Calculated properties

- PbFePuO₆ in No. 163: r²SCAN+U cell volume per atom 14.7 Å³ per atom
- IrSn₄ in No. 152: r2SCAN cell volume per atom 23.3 Å³ per atom; vs experiment: IrSn4 (I41/acd): volume 22.66 Å³/atom (diffraction)
- La₂Pd in No. 62: r2SCAN cell volume per atom 29.2 Å³ per atom
- V2RhPd8 in C2/m: r2SCAN cell volume per atom 14.6 Å³ per atom